First-principles data

formula, symmetry, method, heat of formation [eV atom⁻¹], experimental value
ScHf₃N₄, Cmmm, r2SCAN meta-GGA, -2.0, -
(CH₃NH₃)₂CdI₄, Cmce, HSE06+D3, -0.4, -
Sr4GaSi3, Pmm2, DFT (PBEsol), -0.5, -
Sr₄Te₃, R-3m, r2SCAN meta-GGA, -1.7, -
CrZrO₄, I4₁/amd, r2SCAN+U, -2.7, -
Zn₂TeS, R3m, HSE06+D3, -0.7, -
CaCu5-type ThFe₅, -, r2SCAN meta-GGA, 0.0, -
La2Ni4GeP3, P4mm, r2SCAN meta-GGA, -1.0, -
AuAlSeS, I2₁2₁2₁, r2SCAN meta-GGA, -0.6, -
Au₁₁V₆O₂₆, P-1, r2SCAN+U, -1.1, -
Sr2Ca3Bi4, P21/c, r2SCAN+rVV10, -1.1, -
LaPtCuSn₂, P2₁/m, r2SCAN meta-GGA, -0.8, -
Heusler Au₂TiIn, -, r2SCAN meta-GGA, -0.3, -
SrMg2Ag4, I4/mmm, r2SCAN meta-GGA, -0.2, -
Bi2Sb2S3, R-3m, vdW-DF-cx, -0.3, -
Hf2Ni3As3, Pnma, r2SCAN meta-GGA, -0.8, -
Ti₆Pb₂O, P-3m1, r2SCAN meta-GGA, -0.8, -
Lu3ZrO, Pm-3m, r2SCAN+rVV10, -1.2, -
Al₂Ge₂O₇, C2/c, r2SCAN+rVV10, -2.5, -
SrAlF₅, P2₁/c, r2SCAN+rVV10, -4.1, -
Ti₂ReHg, P4/mmm, r2SCAN+rVV10, -0.3, -
TiTaN₂, R-3m, r2SCAN meta-GGA, -1.5, -
Ba₉In₄, I4/m, r2SCAN meta-GGA, -0.4, -
HoAlO₃, Pm-3m, r2SCAN meta-GGA, -3.5, -
NaAl₅Ti₂O₁₂, Pbam, r2SCANh, -3.3, -
beta-Ti3Au, Pm-3n, r2SCAN meta-GGA, -0.4, -
CrB-type HfAl, Cmcm, r2SCAN meta-GGA, -0.5, "formation enthalpy = -79.79 kJ/mol, or -0.4135 eV/atom (direct synthesis calorimetry)"
Ba3InN, P4/mbm, r2SCAN meta-GGA, -0.5, -
BaIrSi, P4/nmm, optB86b-vdW, -0.7, -
ZrGa, I4₁/amd, r2SCAN meta-GGA, -0.7, -
SrRhBi, P2₁/c, r2SCAN+rVV10, -0.6, -
Sr₂EuCu₃O₇, Pmmm, r2SCAN meta-GGA, -1.9, -